Simulation summary

cubic Rh3LuB (Pm-3m) by DFT-PBE -> average volume per atom 14.5 Å³/atom; vs experiment: volume = 14.16 Å³/atom (diffraction)
orthorhombic PtLa2 (Pnma) by DFT-r2SCAN -> average volume per atom 31.9 Å³/atom
Mg2ScAlO5 (P63/mmc) by DFT-r2SCAN -> average volume per atom 11.0 Å³/atom
beta-moly disilicide (P6_222) by DFT (LDA) -> average volume per atom 13.0 Å³/atom; vs experiment: MoSi2 (I4/mmm): volume = 13.42 Å³/atom (diffraction)